DFT results

Crystal, Symmetry, System, Functional, Result, observed
LaFeC, #131, "double counting: fixed, bands: r2scan, kelvin: 600", r2SCAN+DMFT at 600 K with a fixed double counting, resistivity's change with a tenth of the assumed scattering rate 13 %; paramagnet's power factor at 600 K by DMFT 0.0 μW/(cm K²); paramagnet's electronic thermal conductivity at 600 K by DMFT 6.0 W/(m K), -
SrZn2N2, #164, -, r²SCAN, theoretical band gap 0.9 eV, band gap 1.6 eV (powder)
Ta3Cu, Pm-3n, -, r²SCAN, bulk modulus 198 GPa, -
Mg4VO5, R-3m, -, r2SCAN+U, Young's modulus 310 GPa, -
Y6ZrN7, R-3, -, r²SCAN, formation energy -2.0 eV per atom, -
CaLuHf2N4 (10-1), #10, -, r²SCAN, surface energy 1.3 J/m², -
Ta5W4B2 (170), #65, -, r²SCAN, surface energy 3.5 J/m², -
Co3Ge, #225, -, r²SCAN, density 9.18 g/cm³; energy above competing phases 37 meV/atom; cohesive energy 4.53 eV/atom; states at Fermi level 0.74 per eV per atom, -
PbMg2O4, #55, -, r²SCAN, magnetic moment 0.0 μB per atom, -
Ba2MoO4, #139, -, "r2SCAN, from the optical spectrum", plasma energy of the free electrons 2.22 eV, -
NaInSb2, #4, -, phonons at Γ and the response to a field (r2SCAN+rVV10), "static permittivity, as AMSET was given it 15.9; polar phonon's effective energy 15 meV", -
FeSbO4 (iron antimonate), #109, -, r2SCAN+U, formation energy -1.7 eV per atom, -